[MS-B86bl] YCu4Al in F-43m, #216: mean atomic volume = 15 A^3/atom
[rVV10] BiIn2SbTe6 in Pm, #6, ε_biax = -1.5% in the (001) plane: mean atomic volume = 33 A^3/atom
[r2SCAN+D4] trigonal Se in P3121, #152, ε_biax = -1.5% in the (10-10) plane: mean atomic volume = 27 A^3/atom; vs measured: unstrained Se (P3121): volume 27.26 Å³/atom (diffraction)
[r2SCAN meta-GGA] LiCa2SbO in P4/mmm: mean atomic volume = 20 A^3/atom
[HSE06 hybrid DFT] Co2RuSi2 in Fmmm, #69: mean atomic volume = 12 A^3/atom
[SevenNet-0 (machine-learned potential)] YLu3Sb2S2 in Cm, #8: mean atomic volume = 24 A^3/atom
[HSE06 hybrid DFT] Cu2HgIn2Se3S2 in Cm, #8: mean atomic volume = 24 A^3/atom
[r2SCAN+D3(BJ)] ZrReS4 in Cm, #8: mean atomic volume = 20 A^3/atom
[r2SCAN+SOC] HfNb2TiN2 in Pm, #6: mean atomic volume = 14 A^3/atom
[DFT-LDA] InScAl3N5 in R3m, +2.4% uniaxial strain along [0001]: mean atomic volume = 12 A^3/atom
[PET-MAD-S 1.6 (machine-learned potential)] BaZnBiF in P4/nmm, #129: mean atomic volume = 25 A^3/atom
[r2SCAN meta-GGA] Mg2WRh3 in P4/mmm, #123: mean atomic volume = 15 A^3/atom